DFT results

| Crystal | Space group | System | Theory | Remark | Result | expt. |
|---|---|---|---|---|---|---|
| Ba3NbAs3O | Pnma | - | r2SCAN+rVV10 | - | V/N 31.6 Å^3/atom | - |
| KU2P3O14 | Pbcn | - | r2SCAN | - | electronic part of the relative permittivity at the r²SCAN level 2.79 | - |
| Ag2MgGeS4 | Pc | - | HSE06 | - | V/N 22.6 Å^3/atom | - |
| SmOCl | P4/nmm | - | AMSET (on r2SCAN's bands) | - | μn (photodiode) 24.9 cm2/V·s; μh (photodiode) 2.8 cm2/V·s | - |
| AgZn2GaSe4 | I-42m | (101) face | r2SCAN | - | γ_surf 0.45 J/m² | - |
| Mg2GaSbO6 | R3 | - | DD-RSH-CAM with spin-orbit coupling | - | calculated difference between the lowest direct and fundamental band gaps (E_dir − Eg) in DD-RSH-CAM 0.18 eV | - |
| Rb6KO | C2/c | - | r2SCAN | - | V/N 67.1 Å^3/atom | - |
| Ni3Si | P63/mmc | - | r2SCAN | - | net magnetic moment μ 0.00 μB per atom | - |
| CrTeBr | Pmmn | temperature: 300, mass of: Te, mass: 32.1 | Boltzmann equation in r2SCAN+rVV10, with Te's mass set to 32.1 | without scattering by electrons or spins; metallic, and in good metals electrons carry most of the heat; the lattice part leaves out scattering by electrons, so may be too high | phonon thermal conductivity along the b axis at T = 300 K from r²SCAN Boltzmann transport calculations with the mass of one atomic species modified 6.87 W/(m K); κL along c at 300 K (r2SCAN BTE, mass of one atomic species changed) 1.10 W/(m K) | - |
| KCuHfS3 | Cmcm | - | r2SCAN | - | G 29 GPa; modulus of elasticity 72 GPa | - |
| Mg3HgO4 | Pm-3m | - | r2SCAN+rVV10 | - | volumetric mass density 6.34 g/cm^3; decomposition energy (negative if stable) 270 meV atom⁻¹; cohesive energy (E_coh) 4.31 eV per atom; D(EF) 0.06 per eV per atom | - |
| Cu2S3 | Fdd2 | - | r2SCAN+rVV10 | - | calculated band gap 0.80 eV | - |
| InSnTe3 | R-3 | - | r2SCAN+rVV10 | - | V/N 33.9 Å^3/atom | - |
| antiperovskite Sr3GeO | Pnma | - | Boltzmann equation in r2SCAN | - | coherence fraction κC/(κP + κC) at 300 K from r2SCAN BTE calculations 15.38 %; anisotropy factor κ_lat(max)/κ_lat(min) at T = 300 K from the BTE with the r2SCAN meta-GGA 1.08; worst-direction phonon thermal conductivity kph at 300 K (Boltzmann transport, r2SCAN) 1.94 W/(m K); r2SCAN Boltzmann-equation mean phonon linewidth relative to frequency at 300 K 2.81 %; isotropic average of the lattice thermal conductivity at 300 K at the r2SCAN level 2.01 W/(m K) | - |
| FeSi-type ReSi | - | - | r2SCAN | - | volumetric mass density 13.13 g/cm^3; decomposition energy (negative if stable) 52 meV atom⁻¹; cohesive energy (E_coh) 6.40 eV per atom; D(EF) 0.62 per eV per atom | density = 13.04 g/cm³ (X-ray) |
| Rb2AgPS4 | P-1 | - | HSE06+D3 | - | calculated direct gap Eg^dir 3.75 eV; volumetric mass density 3.37 g/cm^3; decomposition energy (negative if stable) 29 meV atom⁻¹ | band gap = 2.6 eV (298 K, diffuse reflectance) |